With HSE06@PBE, we obtain for the (010) surface of In2GaAl2P5 in #8 (6.0 Å thick film) a calculated Eg (direct) of 1.529 eV.

Calculations on the (010) surface of InGaAlSb3 in #44 (8.9 Å thick film) with DFT (LDA) (remark: doubtful: it includes the strain energy of another functional's geometry) yield a surface energy σ of 0.63 J m-2.

Calculations on the (11-20) surface of BaAgAs in #194 (4.6 Å thick film) with DFT-PBEsol yield a CBM depth below vacuum of 2.65 eV.

Calculations on the neutral point defect Te_S (site 3 of 3) in a sheet of ordered HfTe1.5S1.5 (in-plane strain εxx = εyy = +1%, 32 atoms per cell) with DFT-PBEsol yield a work function Φ of 4.83 eV.

With PBE+D3, we obtain for a two-dimensional structure of silicon disulfide (SiS2) in #14 (2 layers thick) an ionization energy of 6.18 eV.

Calculations on a slab cut parallel to the (10-10) plane of cadmium telluride (CdTe) (around 12 angstroms thick, outermost tellurium swapped out for sulfur) with DFT-PBE yield a CBM depth below vacuum of 4.31 eV.

Calculations on the (110) surface of niobium nitride (NbN) in #109 (5.1 Å thick film) with DFT-HSE06 yield a calculated bandgap of 0.60 eV. Experimentally, bulk NbN (Fm-3m) has a band gap of 0 eV (a metal, no gap).

Calculations on As substituting for Te in HfSTe in P3m1 (1 in 9) with SevenNet-0 (machine-learned potential) (remark: doubtful: it includes the strain energy of another functional's geometry) yield a substitution energy E_sub of 0.70 eV.

With DFT-PBE, we obtain for the (110) surface of MoGeSi in #107 (11.4 Å thick film) a N(E) within ~0.2 eV of EF of 0.516 states/eV per atom.

With LAK, we obtain for the point defect Ge_As (site 2 of 5) in In7P2As5 in #160 (20% Ge doping) (remark: doubtful) a total spin magnetic moment of the cell of 0.313 μB and a maximum local spin moment of 0.117 μB.

With DFT-PBEsol, we obtain for the (11-20) surface of tantalum phosphide (TaP) in #187 (6.6 Å thick film) a work function Φ of 4.28 eV.

With MS2, we obtain for Mg5Zn2Se7 in #71 (remark: doubtful: it includes the strain energy of another functional's geometry) a formation energy of -1.06 eV per atom.

With DFT-PBEsol, we obtain for the (100) surface of ZrTa2Ga9 in #12 (13.8 Å thick film) a work function Φ of 4.29 eV.

Calculations on Pb4Hf2TiSnO12 in #107 with DFT-r2SCAN yield a ρ_calc of 9.368 g/cm³, an average nearest-neighbor distance of 2.083 Å, a cell length a of 8.103 Å, a c of 8.338 Å, a Ti–neighbour distance averaged over the 5 closest atoms of 1.947 Å and a Sn–neighbour distance averaged over the 5 closest atoms of 2.036 Å.

With SevenNet-0 (machine-learned potential), we obtain for CaMgSe2 in P4/mmm a Hill-averaged shear modulus GH of 29.68 GPa, a Hill Young's modulus EH of 76.40 GPa, an excess enthalpy over a mechanical mixture of Fm-3m MgSe and Fm-3m CaSe of 48.61 meV/atom, a Poisson's ratio (Voigt–Reuss–Hill average) of 0.287, a longitudinal acoustic velocity (polycrystalline average) of 5.062 km/s and a shear sound speed (polycrystalline) of 2.765 km/s.

With PBE0@PBE, we obtain for the (110) surface of zinc-blende Si0.5Ge0.5 (hydrogen-terminated film, 15.9 Å thick) a calculated Eg (direct) of 2.217 eV.